Simulation summary

r²SCAN+SOC run on HfCo₂Si₂ (I4/mmm, tetragonal), +3% biaxial strain in the (100) plane, other dimensions held finished: density of electronic states g(E) within roughly 0.2 eV on either side of the Fermi level = 0.458 states/eV per atom, strain energy per atom = 33.02 meV atom⁻¹, average in-plane stress (tensile positive) = 12.55 GPa
r²SCAN run on Cu₂STe (R3m, rhombohedral) finished: density of electronic states g(E) within roughly 0.2 eV on either side of the Fermi level = 0.710 states/eV per atom
r²SCAN run on Mo₂HfO (Cmmm, orthorhombic) finished: crystallographic density Dx = 11.05 g/cm^3, mean nearest-neighbor separation = 2.202 angstrom, lattice constant a = 4.446 angstrom, b-axis lattice constant = 8.995 angstrom, c = 2.903 angstrom, Mo-site bond length averaged over the 2 nearest neighbours = 2.195 angstrom
GGA-PBEsol run on InZnAu₄Ca (I4̄m2, tetragonal) finished: E_f = -0.4 eV per atom
TM run on IrB (P4/nmm, tetragonal) finished: volume = 11 Å³ per atom
MACE-MPA-0 (machine-learned potential) run on KLiS (P63/mmc) finished: volume = 23 Å³ per atom
HSE run on ZnAgRbSe₂ (Cmme, orthorhombic) finished: E_f = -0.8 eV per atom
HSE run on NaCl-type GaN, -3% biaxial strain in the (111) plane finished: lattice constant a = 4.140 angstrom, crystallographic density Dx = 7.846 g/cm^3, mean nearest-neighbor separation = 2.070 angstrom, shortest Ga nearest-neighbour distance = 2.070 angstrom, longest Ga bond length in the first coordination shell = 2.070 angstrom, out-of-plane strain normal to (111) = 1.029 %; vs expt.: unstrained GaN (wurtzite, P63mc): density = 6.1 g/cm³ (300 K)
GGA-PBEsol run on SnNaKF₆ (P312, trigonal), on the lattice of KNaTiF6 (remark: without LO-TO splitting) finished: highest phonon wavenumber at q = 0 (without LO–TO splitting) = 550 cm⁻¹
GGA-PBEsol run on Sn₅S₂Te₃ (Cm, monoclinic) finished: bulk modulus K = 46 GPa
BEEF-vdW run on AlBN₂ (Pmn2₁, orthorhombic), -1% biaxial strain in the (001) plane finished: strain energy per atom = 3.163 meV atom⁻¹, average in-plane stress (tensile positive) = -6.068 GPa
LDA run on MgCd4TeS4 (Imm2) (remark: doubtful: it includes the strain energy of another functional's geometry) finished: formation energy referenced to the Imm2 phases of MgCd₄Te₅ and MgCd₄S₅ = 37.26 meV atom⁻¹
GGA-PBEsol run on Ni₂Co (I4/mmm, tetragonal) finished: E_f = 0.0 eV per atom
LDA run on GeSi₃ (I4̄2d, tetragonal), +3% uniaxial strain along [100], other dimensions held (remark: without LO-TO splitting) finished: highest phonon wavenumber at q = 0 (without LO–TO splitting) = 486 cm⁻¹; vs expt.: Si0.75Ge0.25 (diamond-type random alloy, Fd-3m): highest zone-centre phonon = 502 cm⁻¹ (film, 300 K, Raman scattering)
GGA-PBEsol run on Ca₂SrTeSe₂ (Cm, monoclinic) (remark: doubtful: it relaxed to a cell whose proportions differ from the given one's by over 8%) finished: volume = 29 Å³ per atom
GGA-PBEsol run on Si₃C₂Ge (I4̄m2, tetragonal), -1.5% biaxial strain in the (100) plane finished: density of electronic states g(E) within roughly 0.2 eV on either side of the Fermi level = 0.186 states/eV per atom, unscreened plasma energy averaged over polarisation directions = 4.476 eV, orientationally averaged ρλ figure of merit = 19.46 10⁻¹⁶ Ω m², strain energy per atom = 5.410 meV atom⁻¹, average in-plane stress (tensile positive) = -4.253 GPa
r²SCAN run on Mn₂CSb (P6₃/mmc, hexagonal) finished: volume = 14 Å³ per atom
r²SCAN run on MgBa₃O (Pm3̄m, cubic) finished: lowest optical-branch frequency at the BZ center (negative for an imaginary mode) = 47.33 cm⁻¹
r²SCAN run on InCaF₆ (Fm3̄m, cubic) finished: E_f = -2.8 eV per atom
r²SCAN+rVV10 run on SnNi₃ (I4/mmm, tetragonal) finished: density of electronic states g(E) within roughly 0.2 eV on either side of the Fermi level = 0.604 states/eV per atom, mean Fermi speed = 4.180 10⁵ m/s
LDA run on Al₂MnV (F4̄3m, cubic), -3% uniaxial strain along [110] (remark: doubtful: the gap is so narrow that the bands may be crossed or inverted) finished: calculated lowest direct bandgap = 0.456 eV
PBEsol+DMFT run on C49 TiSi2 (Cmcm) finished: largest local d moment surviving at long times in the paramagnet = 0.051 Bohr magnetons, instantaneous d-shell moment (maximum over sites) = 1.633 Bohr magnetons, quasi-particle mass in units of the bare band mass = 1.100
EAM (force field) run on Pd₂Au₅Ni (C222, orthorhombic) finished: S-wave velocity of the polycrystalline material = 1.476 km s⁻¹, θD from the mean sound velocity = 198.4 K
r²SCANh run on Sc₃YO₆ (R3̄, rhombohedral) finished: calculated E_gap = 5.7 eV
r²SCAN run on LiNbO3-type TiMgO₃ (R3c, rhombohedral), -1% uniaxial strain along [11-20] (remark: without LO-TO splitting) finished: highest phonon wavenumber at q = 0 (without LO–TO splitting) = 800 cm⁻¹; vs expt.: unstrained TiMgO3 (R-3): highest zone-centre phonon = 714 cm⁻¹ (powder, 293 K, Raman spectroscopy)
BEEF-vdW run on Ti2MoIr (Fm-3m) finished: density of electronic states g(E) within roughly 0.2 eV on either side of the Fermi level = 0.857 states/eV per atom, mean Fermi speed = 3.806 10⁵ m/s
PET-OMAD-S (machine-learned potential) run on GaTi₃N (Pm3̄m, cubic) finished: volume = 13 Å³ per atom
r²SCAN run on Zn₂CaBaGe₂ (P3̄m1, trigonal) (remark: without LO-TO splitting) finished: highest phonon wavenumber at q = 0 (without LO–TO splitting) = 213 cm⁻¹
LAK run on TaW2Nb (F-43m), on the lattice of TaW2Mo finished: density of electronic states g(E) within roughly 0.2 eV on either side of the Fermi level = 0.715 states/eV per atom
GGA-PBEsol run on Pb₃CaF₈ (Pm3̄m, cubic) finished: Hill shear modulus = 27.21 GPa, Hill-averaged Young's modulus = 73.09 GPa, highest phonon frequency at q = 0 for the cell used in the calculation = 345.6 cm⁻¹, formation energy referenced to the Fm3̄m phases of CaF₂ and PbF₂ = 12.54 meV atom⁻¹, ν_VRH = 0.343, longitudinal wave speed cL in a polycrystal = 4.040 km s⁻¹
GGA-PBEsol run on InLaO₃ (P6₃/mmc, hexagonal), -2% uniaxial strain along [11-20] finished: calculated lowest direct bandgap = 2.464 eV
rMS-RPBEl run on AlAg₂Ca₃ (P4/mmm, tetragonal) finished: density of electronic states g(E) within roughly 0.2 eV on either side of the Fermi level = 0.640 states/eV per atom